Simulation summary

Calculations on TaW2N3 (P-6m2, #187) with r2SCAN yield a volume of 10.4 Å³ per atom.
With PBEsol, we obtain for ordered Ga0.5Al0.5N (R-3m, #166) a volume of 8.8 Å³ per atom.
When GaN (P63mc) at ambient pressure is measured, the volume is 11.52 Å³/atom (diffraction). Calculations on wurtzite GaN (P63mc) (at 12 GPa) with PBEsol yield a volume of 10.7 Å³ per atom.
With optB86b-vdW, we obtain for Ni3SnIn2 (P-6m2, #187) a volume of 17.2 Å³ per atom.
Calculations on Co2IrAl3 (P-3m1, #164) with LDA yield a volume of 11.7 Å³ per atom.
Measurements on OsO2 (P42/mnm) find a volume of 10.75 Å³/atom (diffraction). Calculations on OsO2 (osmium dioxide) (P42/mnm, #136) with PBEsol yield a volume of 10.5 Å³ per atom.
Calculations on MgSe (magnesium selenide) (Cmc21, #36) with PBEsol yield a volume of 26.1 Å³ per atom.
When Ag (P63/mmc) at ambient pressure is measured, the volume is 17.81 Å³/atom (diffraction). With r2SCAN, we obtain for hexagonal close-packed elemental silver (3 GPa) a volume of 16.8 Å³ per atom.
Measurements on CuInO2 (R-3m) at ambient pressure find a volume of 13.60 Å³/atom (diffraction). Calculations on delafossite CuInO2 (R-3m) (at 6 GPa) with PBEsol yield a volume of 13.1 Å³ per atom.
Measurements on AgAl (R-3m) find a volume of 17.18 Å³/atom (diffraction). With r2SCAN, we obtain for AgAl (P3m1, #156) a volume of 16.6 Å³ per atom.
Experiment gives FeSe2 (Pnnm) a volume of 16.51 Å³/atom (148 K, diffraction). With PET-OMat-S (machine-learned potential), we obtain for ferroselite (iron diselenide) a volume of 16.6 Å³ per atom.
Calculations on TiRuNiAl (P4mm, #99) with PBE yield a volume of 13.6 Å³ per atom.
Experimentally, PbS (Fm-3m) has a volume of 26.15 Å³/atom (diffraction). With LAK, we obtain for rock-salt lead sulphide a volume of 28.4 Å³ per atom.
With r2SCAN, we obtain for Ru3Mo (Pm-3m, #221) a volume of 14.0 Å³ per atom.
As measured, AlCu (C2/m) has a volume of 14.03 Å³/atom (diffraction). Calculations on AlCu (P3m1) with PBEsol yield a volume of 13.5 Å³ per atom.
With PBEsol, we obtain for ZrNbC (R3m, #160) a volume of 15.2 Å³ per atom.
Calculations on ordered Ga0.5Al0.5Sb (P-4m2, #115) with SCAN yield a volume of 29.0 Å³ per atom.
As measured, MgCO3 (R-3c) has a volume of 9.29 Å³/atom (diffraction). Calculations on magnesite (MgCO3) (R-3c) with r2SCAN yield a volume of 9.2 Å³ per atom.
In the lab, BAs (F-43m) shows a volume of 13.63 Å³/atom (diffraction). With PET-OMat-S (machine-learned potential), we obtain for cubic boron arsenide (F-43m, #216) a volume of 14.0 Å³ per atom.
In the lab, NaTiS2 (R-3m) shows a volume of 17.87 Å³/atom (diffraction). Calculations on NaTiS2 (R-3m) with revTPSS yield a volume of 17.9 Å³ per atom.
Experimentally, K3Sb (Fm-3m) has a volume of 38.29 Å³/atom (diffraction). With PBEsol, we obtain for cubic potassium antimonide a volume of 36.7 Å³ per atom.
Experimentally, CdSe (P63mc) has a volume of 28.05 Å³/atom (diffraction). Calculations on zinc-blende cadmium selenide with LDA yield a volume of 27.5 Å³ per atom.
With PET-OMAD-S (machine-learned potential), we obtain for ordered Si0.5Sn0.5 (P63mc, #186) ((0001)-plane biaxial strain: +2.25%) a volume of 27.8 Å³ per atom.
Experiment gives unstrained CaGaSiH (P3m1) a volume of 17.26 Å³/atom (diffraction). Calculations on CaGaSiH (P3m1) (-3% biaxial strain in the (0001) plane) with r2SCAN yield a volume of 16.4 Å³ per atom.